Simulation summary

HSE06+D3 predicts that (NH4)8MnO4(IO4)7 in P-4, no. 81 has a computed E_gap with SO coupling of 3.93 eV, a density ρ of 3.00 g/cm^3 and an energy relative to competing phases of 372 meV per atom.

HSE06 gives NaMgAuSnO4 in P21/c a computed energy gap of 1.66 eV.

HSE06 predicts that Ga2SbP in I-42d, no. 122 has a computed energy gap of 1.58 eV.

r2SCAN+rVV10 predicts that Zn3AsTe2 in Imm2, no. 44 has a magnetization M of 0.00 μB/atom.

r²SCAN gives a (1 1 1)-oriented BaIrO3 surface in C2/c, no. 15 a surface energy of 0.89 J/m².

HSE06 gives Ca5Cu6PbP6 in P-31m, no. 162 a computed energy gap of 0.00 eV.

r2SCAN+rVV10 gives BaCdS2 in Pnma, no. 62 a density ρ of 4.95 g/cm^3, an energy relative to competing phases of 12 meV per atom and a cohesive energy of 4.06 eV/atom.

r²SCAN predicts that a (1 0 2)-oriented Li3Ti3W5Os5Ir3Si8 surface in Amm2, no. 38 has a surface energy of 2.14 J/m².

r²SCAN gives a (0 1 1)-oriented HfTa2C2 surface in Immm, no. 71 a surface energy of 2.78 J/m².

r2SCAN+U ΔSCF, scaled to measurement gives RbCaVO4 in P21/m an estimated lowest 4f→5d absorption energy of Ce³⁺ of 3.04 eV.

r²SCAN gives Co2Si in Pnma a mean atomic volume of 10.4 Å3/atom. In experiments on it, the volume is 10.89 Å³/atom (diffraction).

PBEsol predicts that CsMg2Cu3P2 in R-3m, no. 166 has a magnetization M of 0.00 μB/atom.